Calculated properties

K2Ca2PAs (P4mm, #99) / GGA-PBEsol / formation energy per atom: -0.82 eV/atom
PtCuAl2 (Fm-3m) / PET-OMAD-S (machine-learned potential) (remark: without LO-TO splitting) / highest Γ-point phonon frequency: 289 1/cm
TiPtPd2 (P4/mmm), on the lattice of HfPtPd2 / HSE06 hybrid DFT / density of states within about 0.2 eV of the Fermi energy: 0.259 states/eV per atom / mean carrier speed at the Fermi energy: 3.361 10⁵ m/s
Ga2Al3N5 (Imm2, #44) / GGA-PBEsol / static dielectric constant κ: 9.2
hafnon (HfSiO4), +3% biaxial strain in the (001) plane, other dimensions held / GGA-PBEsol (remark: without LO-TO splitting) / highest Γ-point phonon frequency: 944 1/cm; vs experiment: unstrained HfSiO4 (I41/amd): highest zone-centre phonon = 1018 cm⁻¹ (Raman spectroscopy)
Al5P2As3 (C2, #5) / GFN1-xTB (tight binding) / G_Hill: 32.79 GPa / VRH Young's modulus: 84.83 GPa / Poisson's ratio (Voigt–Reuss–Hill average): 0.293 / empirically estimated Vickers hardness: 4.951 GPa / longitudinal sound velocity vl (polycrystalline): 5.866 km/s / transverse elastic wave velocity in the polycrystal: 3.171 km/s
CaO2 (Cmcm), +1.5% biaxial strain in the (001) plane / PET-OMat-S (machine-learned potential) / average volume per atom: 14.9 Å³ per atom
SnSiO4 (Cmmm), +3% biaxial strain in the (010) plane, other dimensions held / DD-RSH-CAM / calculated direct band gap: 4.490 eV
Au2Bi2O2SSe (P4mm, #99), on the lattice of Ag2Bi2O2SSe / r2SCAN+D3(BJ) / lowest Γ-point phonon frequency excluding acoustic modes (imaginary reported as negative): -124.8 1/cm
Be3MgS3Se (P3m1, #156) / r2SCAN meta-GGA / lowest Γ-point phonon frequency excluding acoustic modes (imaginary reported as negative): 77.44 1/cm
TlGaCl6 (R-3, #148) / GGA-PBEsol / harmonic mean of the directional hole effective masses: 1.724 m_e / G_Hill: 16.58 GPa / VRH Young's modulus: 41.54 GPa / second-order elastic constant C11: 43.93 GPa / second-order elastic constant C12: 12.00 GPa / second-order elastic constant C13: 21.37 GPa
Ti4W5 (P-3m1, #164) / DFT-LDA / density of states within about 0.2 eV of the Fermi energy: 1.275 states/eV per atom